Computed values

With r²SCAN+U, we obtain for CuFeO2 in Pca21 a net spin moment of 0.00 μB per atom. In the lab, CuFeO2 (delafossite, rhombohedral, R-3m) shows a saturation moment per atom of 1.25 μB (powder, in a saturating field, 8 K, pulsed-field magnetization). With r²SCAN+rVV10, by a search for non-collinear orders, we obtain for Mg9FeO10(OH)2 in No. 156 a net magnetic moment (non-collinear calculation) of 0.00 μB per formula unit. Calculations on K2NiF4-type Ca2SiO4 with r2SCAN yield a mass per unit volume of 3.86 g/cc, an energy above the lowest-energy combination of other phases of 153 meV/atom and a cohesive energy (E_coh) of 6.06 eV/atom. In the lab, Ca2SiO4 (monoclinic (belite), P21/c) shows a density of 3.28 g/cm³. With SCAN, we obtain for bismuth niobium oxide (BiNbO4) in No. 36 a V/N of 18.1 Å³ per atom. In experiments on BiNbO4 (P-1), the volume is 13.55 Å³/atom (diffraction). With the RPA on formation and cohesion (on r²SCAN's orbitals), we obtain for tin sulfide (SnS3) in No. 11 (remark: from white Sn) an energy of formation from the elements within the RPA of -0.36 eV/atom. Calculations on Ni11Ir in P-62m with r2SCAN yield a V/N of 10.9 Å³ per atom. With r²SCAN+U+rVV10, we obtain for VN2O7 in No. 1 a mass per unit volume of 2.34 g/cc and an energy above the lowest-energy combination of other phases of 50 meV/atom. With r²SCAN+U+rVV10, we obtain for Cu3SnO4 in C2/m an E_f of -1.13 eV/atom.